First-principles data

Q: What does hybrid DFT (HSE06) give for O2Te (space group C2) (remark: doubtful: it relaxed to a cell whose proportions differ from the given one's by over 8%)?
A: The calculated smallest direct gap is 4.383 eV.
Experimentally, O2Te (alpha-O2Te (paratellurite), P41212) has a smallest direct gap of 3.79 eV (powder, diffuse reflectance spectroscopy).

Task: estimate the GFN1-xTB (tight binding) result for GaAl4As5 (space group I-4).
Answer: average volume per atom 22.1 Å^3/atom

Q: What does r2SCAN+D3(BJ) give for K2O6TeZr (space group Fm-3m) (remark: without LO-TO splitting)?
A: The highest optical phonon frequency at Γ is 850 cm^-1.

Q: What does BEEF-vdW give for CaPd2Sb (space group R-3m)?
A: The ΔH_f is -0.71 eV per atom.

Task: estimate the hybrid DFT (HSE06) result for AsGaSSe3 (space group P1).
Answer: average volume per atom 27.6 Å^3/atom

Q: What does hybrid DFT (HSE06) give for Co3NiRh2 (space group C2/m) (uniaxial strain ∥ [001]: +2%)?
A: The calculated energy gap is 0.00 eV.

Q: What does MACE-MPA-0 (machine-learned potential) give for TiVW (space group P3m1)?
A: The K_0 is 176 GPa.

Q: What does r2SCAN+D4 give for RbBe2F5 (space group C2) (+4.5% shear strain between [010] and [100]) (remark: without LO-TO splitting)?
A: The highest optical phonon frequency at Γ is 973 cm^-1.

Q: What does DFT-PBEsol give for CsRb2Ir3S6 (space group Cm) (+1% biaxial strain in the (001) plane) (remark: without LO-TO splitting)?
A: The highest optical phonon frequency at Γ is 369 cm^-1.

Q: What does DFT (LDA) give for OS2Sr3 (space group P-3m1)?
A: The reciprocal of the direction-averaged inverse hole effective mass is 0.580 mₑ, the G_H is 39.58 GPa, the VRH-averaged elastic modulus E is 99.18 GPa, the second-order elastic constant C11 is 110.0 GPa and the second-order elastic constant C12 is 45.55 GPa.

Q: What does r2SCAN+SOC give for Cu3S3SeV (space group R3m) (uniaxial strain ∥ [11-20]: -0.75%)?
A: The strain energy is 0.213 meV atom⁻¹ and the longitudinal stress in uniaxial tension (+) or compression (−) is -0.454 GPa.

Task: estimate the r2SCAN+D3(BJ)-ATM result for Sr2Sn3O8 (space group C2/m).
Answer: reciprocal of the direction-averaged inverse hole effective mass 4.457 mₑ and highest phonon frequency at q = 0 for the cell used in the calculation 623.9 cm^-1